Computed values

## orthorhombic Cl6 Cs1 Pb2 Tl1 (space group #38)
r2SCAN+rVV10 results
CBM effective mass: 0.43 m_e

## YScGa4 (space group F-43m)
r2SCAN results
Im ε<sub>inter</sub> at ħω = 0.5 eV: 24
Im ε<sub>inter</sub> at ħω = 0.75 eV: 24
Im ε<sub>inter</sub> at ħω = 1 eV: 20
Im ε<sub>inter</sub> at ħω = 1.25 eV: 34
Im ε<sub>inter</sub> at ħω = 1.5 eV: 38
Im ε<sub>inter</sub> at ħω = 2 eV: 30

## triclinic Cl8 Li2 Mn1 Sr1 (space group #2)
r2SCAN+U+rVV10 results
remark: Some of its fitted couplings may be false, so none of these values can be relied on
⟨μ<sub>spin</sub>(Mn)⟩ including induced moments: 3 Bohr magnetons

## trigonal F6 Na1 Ra1 Rh1 (space group #149)
HSE06 results
theoretical direct gap E<sub>g</sub>^dir: 4.68 eV
theoretical band gap in the presence of spin-orbit coupling: 4.51 eV
theoretical minimum direct band gap with spin-orbit coupling: 4.54 eV

## monoclinic Ba1 Cs1 Nb1 O4 (space group #11)
r2SCAN+rVV10 results
mean Bader atomic volume of cesium: 37.8 Å^3
mean Bader atomic volume of barium: 25.7 Å^3
mean Bader atomic volume of niobium: 11.7 Å^3
mean Bader atomic volume of oxygen: 19.6 Å^3

## GeSi (space group C2/m)
r2SCAN results
DOS effective mass m<sub>d</sub>* of the conduction band: 0.54 m_e
effective density of states in the conduction band at 300 K: 9.8e+18 per cm³
energy separation between the two lowest conduction bands: 0.11 eV
effective hole mass: 0.25 m_e
density of states effective mass of holes: 0.43 m_e
N<sub>v</sub> at 300 K: 7e+18 per cm³

## orthorhombic Al1 Mn5 Rh6 (space group #71)
r2SCAN results
ω<sub>p</sub>: 2.62 eV
rms band velocity at the Fermi level: 2.83 ×10⁵ m/s
ρ<sub>0</sub> × λ: 21.7 ×10⁻¹⁶ Ω m²
lowest plasma frequency ω<sub>p</sub>: 2.54 eV
Drude plasma energy (maximum over directions): 2.76 eV
ρ<sub>0λ</sub> along the best axis: 20.4 ×10⁻¹⁶ Ω m²

## CdNi2F6 (space group P42/mnm)
r2SCAN+U shifted to the HSE06 gap results
direct absorption edge (α = 1 μm⁻¹): 6.32 eV
theoretical onset–gap separation (E<sub>onset</sub> − E<sub>gap</sub>): 0.99 eV
direct absorption edge (α = 10 μm⁻¹): 6.49 eV
direct optical absorption coefficient α at λ = 589 nm: 0.00 per μm
η<sub>max</sub> of an ideal 0.5 μm thick solar cell (direct transitions only): 0.0 %

## triclinic AgC<sub>2</sub>N<sub>2</sub>H<sub>4</sub>S (space group #2)
r2SCAN+rVV10 results
atomic volume: 11 Å3/atom
lab value: volume = 12.22 Å³/atom (293 K, diffraction)

## orthorhombic As1 Cr2 Mn1 O8 (space group #65)
r2SCAN+U results
density of states at the Fermi energy: 0.18 per eV per atom

## rhombohedral Ag1 Al12 Ga6 (space group #148)
r2SCAN results
ratio of absorption cross-section to particle volume for a small sphere suspended in water at wavelengths of 400 to 700 nm: 3.8 μm²/μm³
ratio of absorption cross-section to particle volume for a small sphere suspended in water at wavelengths of 700 to 1350 nm: 0.97 μm²/μm³

## trigonal Cu2 F9 Fe1 (space group #164)
r2SCAN+U results
electron mass m* in the basal (ab) plane: 1.4 m_e
c-axis electron effective mass: 40 m_e